In experiments on FeS (P63/mmc), the volume is 14.47 Å³/atom (diffraction). DFT (PBEsol) predicts that FeS (P63/mmc) has a volume of 11.8 Å3/atom. LAK gives Rb2Ni3S4 (Fmmm, #69) (uniaxial strain ∥ [010]: -1.5%) (remark: doubtful) a harmonic mean of the directional hole effective masses of 1.852 m0. As measured, Fe3Ga (Pm-3m) has a volume of 12.67 Å³/atom (diffraction). revPBE gives D03 Fe3Ga (Fm-3m) (spins alternating (110) planes) a volume of 12.2 Å3/atom. rVV10 gives TaWMoS6 (P3m1, #156) a formation energy from the elements of -1.00 eV atom⁻¹. DFT (r2SCAN) predicts that ZnCdTe2 (P-4m2, #115) (+3.6% equibiaxial strain in (001), other strain components zero) has a lowest zone-center optical phonon frequency (negative if imaginary) of 49.42 cm⁻¹. SCAN gives InAlAs2 (Pmn21, #31) a harmonic mean of the directional hole effective masses of 0.176 m0. DFT (PBEsol) predicts that HfZr5O6 (P-6, #174) has a density of electronic states g(E) within roughly 0.4 eV on either side of the Fermi level of 0.087 states/eV per atom. DFT (r2SCAN) gives Au2Ag7Sn3 (Amm2, #38) (shear strain of +2.4% between the [010] and [100] directions) a strain energy E_s of -0.113 meV atom⁻¹ and a shear stress of -0.164 GPa. MACE-MPA-0 (machine-learned potential) gives NaInO2 (R-3m, #166) (uniaxial strain ∥ [11-20]: +2%) a volume of 13.1 Å3/atom. PET-OMat-S (machine-learned potential) predicts that Ca2CoAg (P4/mmm, #123) has a volume of 22.7 Å3/atom. DFT-LDA gives GeBi2Sb2Te7 (P-3m1, #164) (remark: doubtful: the gap is so narrow that the bands may be crossed or inverted) a calculated E_gap of 0.11 eV. DFT (PBEsol) predicts that a sheet of ScGe2SbS5 (under an in-plane biaxial strain of +2%) (remark: doubtful) has an EA of 5.83 eV. DFT-LDA gives Na2PtO2 (Immm) (+2.4% biaxial strain in the (001) plane) (remark: without LO-TO splitting) a highest optical phonon frequency at Γ of 562 cm⁻¹. PBE0@PBE gives Mg4PBr5 (P-62m, #189) (in the Mg4PCl5 lattice) a calculated E_g^dir of 4.508 eV. DFT-LDA gives PbGeP2 (P3m1) a formation energy from the elements of 0.19 eV atom⁻¹. DFT (PBEsol) predicts that a sheet of CuInP2Se6 (-1% uniaxial strain along the shortest lattice vector) has an EA of 4.41 eV. Measurements on Ti (P63/mmc) find a density of 4.5 g/cm³ (298 K). Measurements on Ti (fcc, Fm-3m) find a = 4.02 Å (film, nanostructure, nanocrystalline, initial growth stage, ion-beam sputtered). DFT (PBEsol) predicts that face-centered cubic Ti has a unit-cell edge length a of 4.052 Å, a ρ of 4.780 g/cm3 and a mean nearest-neighbour (NN) spacing of 2.865 Å. vdW-DF gives ZrTe2 (P-3m1) (on the lattice of RhTe2) (remark: doubtful: it relaxed to a cell whose proportions differ from the given one's by over 8%) a lowest zone-center optical phonon frequency (negative if imaginary) of 127.6 cm⁻¹. MACE-MPA-0 (machine-learned potential) gives WC-type CrC (-3% biaxial strain parallel to (0001)) a strain energy E_s of 35.76 meV atom⁻¹ and a mean in-plane stress (negative in compression) of -26.34 GPa. MACE-MPA-0 (machine-learned potential) predicts that CoPd2Ni3 (C2) has a volume of 12.6 Å3/atom. HSE06@PBE predicts that PbCd2SeTe2 (Imm2) (at 6 GPa) has a calculated E_g^dir of 1.794 eV. DFT (PBEsol) predicts that Li3Co2NiO6 (C2/m, #12) (+1.6% equibiaxial strain in (001), other strain components zero) has a calculated E_gap of 0.00 eV. MEAM (force field) gives B2 NiTi (Pm-3m) (remark: without LO-TO splitting) a highest optical phonon frequency at Γ of 234 cm⁻¹. PBE+U predicts that ErZrC2 (R-3m, #166) has a density of states at the Fermi energy of 0.430 states/eV per atom, a mean Fermi velocity ⟨v_F⟩ of 6.667 10⁵ m/s, a spin polarisation in the vicinity of the Fermi level of -3.53 % and a largest atomic spin magnetic moment of 2.992 μ_B. rev-vdW-DF2 predicts that CrSSe (P3m1, #156) (-1.5% biaxial strain parallel to (0001)) has a strain perpendicular to the (0001) plane of 1.696 %. rev-vdW-DF2 predicts that TiPtSe4 (P2/m) (at 4 GPa) (remark: doubtful) has a density of electronic states g(E) within roughly 0.2 eV on either side of the Fermi level of 0.296 states/eV per atom. rev-vdW-DF2 predicts that NaMg2As2 (R-3m, #166) has a formation energy from the elements of -0.38 eV atom⁻¹. DFT-LDA gives CdTiPAs (R3m, #160) (+2% biaxial strain parallel to (0001)) a strain energy E_s of 5.299 meV atom⁻¹ and a mean in-plane stress (negative in compression) of 1.931 GPa. DFT (PBEsol) predicts that InSbNAs (P3m1, #156) has a modulus of rigidity (Hill average) of 20.41 GPa, an E_VRH of 55.98 GPa, an elastic modulus C11 of 99.93 GPa, an elastic modulus C12 of 78.70 GPa, an elastic modulus C13 of 39.28 GPa and an elastic modulus C33 of 137.3 GPa. Measurements on unstrained Cs2SiF6 (Fm-3m) find a volume of 19.52 Å³/atom (diffraction). DFT (PBEsol) predicts that Cs2SiF6 (Fm-3m, #225) (uniaxial strain ∥ [111]: +1%) has a volume of 19.3 Å3/atom. DFT (PBE) predicts that BaPbSn2O6 (Amm2, #38) has a volume of 14.5 Å3/atom. PET-OMat-S+D3(BJ) (machine-learned potential) gives W3MoSe8 (Pmm2, #25) (uniaxial strain ∥ [010]: -1.5%) a strain energy E_s of 0.900 meV atom⁻¹ and a uniaxial stress (tension positive) of -1.000 GPa.